vdW-DF3-opt2 predicts that B2 NiGa [Pm-3m] has a heat of formation of -0.35 eV/atom. As measured, it has a formation enthalpy of -0.465 eV per atom (give or take 0.02, by high-temperature direct synthesis calorimetry).
BEEF-vdW predicts that B2 ScPt [Pm-3m] has a heat of formation of -1.21 eV/atom. Experiment gives it a formation enthalpy of -209.6 kJ/mol, or -1.086 eV/atom.
DFT (PBE) gives demicheleite-(Cl) (bismuth sulfide chloride) (remark: it relaxed far from the starting structure) a heat of formation of -0.68 eV/atom. Experiment gives BiSCl (Pnma) a formation enthalpy of -207.5 kJ/mol (powder, 298 K, decomposition pressure measurements).
BLYP gives NaCeP₂Se₆ [P2₁/c] a heat of formation of -0.76 eV/atom.
DFT (r2SCAN) predicts that calcium metavanadate [C2/m] has a heat of formation of -2.78 eV/atom. As measured, it has a formation enthalpy of -2329.3 kJ/mol (single crystal, 298 K).
RPBE predicts that tetragonal Na3PS4 [P-421c] has a heat of formation of -0.85 eV/atom.
rVV10 gives MnPd [Pm-3m] a heat of formation of -0.23 eV/atom.
r2SCAN-L gives gallium(III) chloride [C2/m] a heat of formation of -1.25 eV/atom. In the lab, it shows a formation enthalpy of -525 kJ/mol (298 K, thermochemical tables).
DFT (PBE) gives delta-Er2S3 [P21/m] a heat of formation of -2.08 eV/atom.
r2SCAN0 predicts that tungsten tetraboride [P6₃/mmc] has a heat of formation of -0.24 eV/atom.
DFT (r2SCAN) gives MnGa₄ [Im-3m] a heat of formation of -0.14 eV/atom.
vdW-DF2 predicts that TlAsSe₂ [P2₁/c] has a heat of formation of -0.28 eV/atom.
B3LYP gives kalininite (zinc thiochromite) a heat of formation of -1.09 eV/atom.
optB86b-vdW gives IrSn₂ [Fm-3m] a heat of formation of -0.26 eV/atom.
RPBE predicts that Er2CdS4 [Fd-3m] has a heat of formation of -1.65 eV/atom.
r2SCAN+rVV10, corrected for spin-orbit coupling gives 1T-nickel ditelluride [P-3m1] a heat of formation of -0.24 eV/atom. As measured, it has a formation enthalpy of -0.304 eV/atom (298 K).
SCAN gives tetragonal CsAuBr₃ perovskite [I4/mmm] a heat of formation of -1.03 eV/atom.
optB86b-vdW gives δ-NaAsSe₂ a heat of formation of -0.55 eV/atom.
hybrid DFT (HSE06) predicts that hauerite (manganese disulfide) [Pa-3] has a heat of formation of -0.77 eV/atom. When MnS2 (Pa-3) is measured, the formation enthalpy is -210 kJ/mol (298 K, thermochemical tables).
HSE06+D3 gives thorium oxytelluride [P4/nmm] a heat of formation of -2.89 eV/atom.
revPBE predicts that CsCl-type TmAu [Pm-3m] has a heat of formation of -0.89 eV/atom.
SCAN gives Mg2Si [Fm-3m] a heat of formation of -0.19 eV/atom. In the lab, it shows a formation enthalpy of -67 kJ/mol.
r2SCAN+D4 gives perovskite potassium nickel trifluoride a heat of formation of -2.65 eV/atom.
r2SCAN+rVV10 gives demicheleite-(I) (bismuth sulfide iodide) a heat of formation of -0.50 eV/atom. In the lab, it shows a formation enthalpy of -116.3 kJ/mol (powder, 298 K, decomposition pressure measurements).